| Formula | Space group | Case | Functional | Remark | Result | measured |
|---|---|---|---|---|---|---|
| tetragonal MnNa<sub>2</sub>S<sub>4</sub>Sn | I-4 | biaxially strained by +2% in the (001) plane | SCAN+rVV10 | - | largest single-site spin moment (m<sub>max</sub>) 4.376 μ_B | - |
| rhombohedral CoCr<sub>2</sub>O<sub>6</sub>Sn | R3 | - | TASK | - | largest single-site spin moment (m<sub>max</sub>) 3.115 μ_B | - |
| trigonal F<sub>6</sub>Ni<sub>2</sub>Sr | P-31m | - | r2SCAN+rVV10 | - | largest single-site spin moment (m<sub>max</sub>) 1.755 μ_B | - |
| monoclinic Mn<sub>6</sub>SSe<sub>2</sub>Te<sub>3</sub> | Pm | cell parameters taken from Mg<sub>6</sub>SSe<sub>2</sub>Te<sub>3</sub> | HISS | - | largest single-site spin moment (m<sub>max</sub>) 4.674 μ_B | - |
| rhombohedral F<sub>6</sub>OsRb | R-3 | cell parameters taken from KOsF<sub>6</sub> | MS0 | - | largest single-site spin moment (m<sub>max</sub>) 2.258 μ_B | - |
| trigonal nickel perrhenate | P-3m1 | - | RS-DDH | - | largest single-site spin moment (m<sub>max</sub>) 1.764 μ_B | - |
| rhombohedral gadolinium oxyfluoride | - | - | r2SCAN0 | - | largest single-site spin moment (m<sub>max</sub>) 6.902 μ_B | - |
| monoclinic CoO<sub>8</sub>S<sub>2</sub>Sr | C2/m | cell parameters taken from BaCoS<sub>2</sub>O<sub>8</sub> | PBEsol | - | largest single-site spin moment (m<sub>max</sub>) 2.554 μ_B | - |
| tetragonal CrF<sub>5</sub>Rb<sub>2</sub> | P4/mmm | (001) plane strained biaxially by +4.5%, remaining dimensions unchanged | r2SCAN+rVV10 | - | largest single-site spin moment (m<sub>max</sub>) 2.533 μ_B | - |
| tetragonal Cs<sub>2</sub>F<sub>5</sub>MoO | I4mm | - | r²SCAN | - | largest single-site spin moment (m<sub>max</sub>) 0.534 μ_B | - |
| ScSbNi2O6 | R3 | -1% biaxial strain in the (11-20) plane | EV93 | not the ground state | largest single-site spin moment (m<sub>max</sub>) 1.605 μ_B | ScSbNi2O6 (R3): ordered moment 1.87 μB (for Ni, in a helical model with equal moments, at 1.7 K, by neutron diffraction, on a powder) |
| hexagonal MoSe<sub>4</sub>V | P-6m2 | - | PBEsol | - | largest single-site spin moment (m<sub>max</sub>) 1.097 μ_B | - |
| orthorhombic copper germanate | - | under uniaxial strain of -1% in the [010] direction | PBEsol+SOC | not the ground state | largest single-site spin moment (m<sub>max</sub>) 0.612 μ_B; largest orbital moment magnitude on any atom 0.057 μ_B | - |
| MgV2Te4 | C2/m | - | HSE12 | - | largest single-site spin moment (m<sub>max</sub>) 2.278 μ_B | - |
| Rb2NaCe3S6 | C2/m | - | HSE06 | - | largest single-site spin moment (m<sub>max</sub>) 0.982 μ_B | - |
| rhombohedral CrF<sub>6</sub>W | R-3 | - | HISS | - | largest single-site spin moment (m<sub>max</sub>) 2.550 μ_B | - |
| rhombohedral F<sub>6</sub>LiRu | R-3 | - | AK13 | - | largest single-site spin moment (m<sub>max</sub>) 2.229 μ_B | - |
| cubic AlCoMn<sub>2</sub> | F-43m | under uniaxial strain of -1% in the [001] direction | WC | - | largest single-site spin moment (m<sub>max</sub>) 3.337 μ_B | - |
| rhombohedral copper chromium diselenide | R3m | P = 10 GPa | HSE06 | - | largest single-site spin moment (m<sub>max</sub>) 3.019 μ_B | - |
| tetragonal Br<sub>5</sub>Cs<sub>2</sub>MoO | I4mm | biaxially strained by +3% in the (001) plane | PBEsol | - | largest single-site spin moment (m<sub>max</sub>) 0.438 μ_B; strain energy 2.410 meV per atom; mean in-plane normal stress in the tension-positive convention 0.360 GPa | - |
| rhombohedral F<sub>6</sub>Li<sub>2</sub>MoNa | R-3 | under uniaxial strain of +3% in the [0001] direction | PBEsol | - | largest single-site spin moment (m<sub>max</sub>) 1.924 μ_B; strain energy 2.622 meV per atom; σ (uniaxial, tension positive) 2.420 GPa | - |
| rhombohedral Cu<sub>2</sub>InO<sub>6</sub>Sb | R3 | - | PBEsol+SOC | - | largest single-site spin moment (m<sub>max</sub>) 0.651 μ_B; largest orbital moment magnitude on any atom 0.077 μ_B | - |
| monoclinic BaSr₂NiO₄ | No. 15 | - | PBEsol | - | largest single-site spin moment (m<sub>max</sub>) 1.233 μ_B | - |
| trigonal CaMn<sub>2</sub>P<sub>2</sub> | P-3m1 | - | HSE06 | doubtful: it relaxed to a cell whose proportions differ from the given one's by over 8% | largest single-site spin moment (m<sub>max</sub>) 4.516 μ_B | - |